Calculated properties

DFT-r2SCAN gives AlMoCo2 (P4/mmm, #123) an imaginary dielectric function ε2 (interband only) at 3 eV of 25 and an imaginary dielectric function ε2 (interband only) at 5 eV of 11. DFT-r2SCAN gives Ca2NiIr3Sn4 (P-4m2) a 3d-projected local density of states at the Fermi level per eV per calcium atom of 0.40, a 3d-projected local density of states at the Fermi level per eV per nickel atom of 0.58, a 5d-projected local density of states at the Fermi level per eV per iridium atom of 0.62, a 5s-projected local density of states at the Fermi level per eV per tin atom of 0.050 and a 5p-projected local density of states at the Fermi level per eV per tin atom of 0.45. r2SCAN+rVV10 shifted to the HSE06 gap predicts that AlAgK2As2 (Ibam, #72) has a n∞ of 2.80, an ε_inf of 7.82, a real part of the complex refractive index at 589 nm of 3.27, a long-wavelength Δn of 0.221, a refractive-index anisotropy at 589 nm of 0.208 and a direct-transition absorption onset at α = 1 × 10⁴ cm⁻¹ of 1.71 eV. DFT-r2SCAN predicts that GaZnGd (P6_3/mmc, #194) has a volume-normalized absorption cross section of a small nanosphere in water (400–700 nm) of 17 μm²/μm³ and a volume-normalized absorption cross section of a small nanosphere in water (700–1350 nm) of 5.6 μm²/μm³. DFT-r2SCAN gives AlZnCu2Y4 (R-3m, #166) a plasma energy of 3.22 eV, a r.m.s. Fermi speed of 3.73 ×10⁵ m/s, a ρ0 × λ of 18.8 ×10⁻¹⁶ Ω m², a minimum unscreened plasma frequency of 3.20 eV, a maximum plasma frequency of 3.26 eV and a resistivity–mean free path product along the best axis of 18.7 ×10⁻¹⁶ Ω m². r2SCAN+rVV10 predicts that C20H13NO2 (P2_1, #4) has an enthalpy of formation of -0.1 eV atom⁻¹. Experiment gives C9H7N7 (Pc) a volume of 9.86 Å³/atom (153 K, diffraction). r2SCAN+rVV10 gives C9H7N7 (Pc, #7) an average volume per atom of 9 Å³/atom. r2SCAN+rVV10 predicts that Cs2LiEuI6 (Fm-3m) has an average Bader charge of Cs of 0.86 e, an average Bader charge of Li of 0.91 e, an average Bader charge of Eu of 1.68 e and an average Bader charge of I of -0.72 e. DFT-r2SCAN gives Ba2Sn3Sb (Fmmm) an average Bader volume per Ba atom of 30.9 Å³, an average Bader volume per Sn atom of 39.0 Å³ and an average Bader volume per Sb atom of 41.8 Å³. DFT-HSE06 gives Np2SrRb3O9 (P-3m1, #164) a calculated bandgap energy of 2.4 eV. r2SCAN+rVV10 predicts that C12H15F3N4O2Sn (P-1) has a n(O 2p) per atom summed over filled states of 4.7, an occupied O 2p band centre relative to the VBM of -3.26 eV, a n(N 2p) per atom summed over filled states of 3.2, an occupied N 2p band centre relative to the VBM of -5.09 eV, a n(H 1s) per atom summed over filled states of 0.7 and an occupied H 1s band centre relative to the VBM of -4.66 eV. DFT-r2SCAN predicts that Ca6FeN5 (P63/mcm) has an energy above the convex hull of 0.0 meV per atom, an E_coh of 4.38 eV atom⁻¹ and a crystal density of 2.99 g/cm³. r2SCAN+U+rVV10 predicts that Mn2PbTl3Cl9 (P-3m1, #164) has a calculated direct band gap of 3.73 eV and a calculated Eg (with SOC) of 3.28 eV. r2SCAN+rVV10 gives OsCsH2Br8 (P-1, #2) a second-order elastic constant C44 of 7.1 GPa, a second-order elastic constant C55 of 6.2 GPa, a second-order elastic constant C66 of 6.3 GPa, a second-order elastic constant C14 of -0.2 GPa, a second-order elastic constant C15 of -1.8 GPa and a second-order elastic constant C16 of -0.1 GPa. DFT-r2SCAN gives LaSc2NiIr2Sn3 (Amm2) a R(450 nm) of 52 %, a R(550 nm) of 51 %, a R(633 nm) of 50 % and a R(650 nm) of 51 %. DFT-r2SCAN gives MnCu5In2 (P4/mmm) an electric field gradient Vzz at Mn of -0.54 ×10²¹ V/m², an EFG asymmetry parameter η at the Mn site of 0.00, a Mn NQCC (absolute value) of 4.32 MHz and a highest NQR transition frequency for Mn of 1.30 MHz.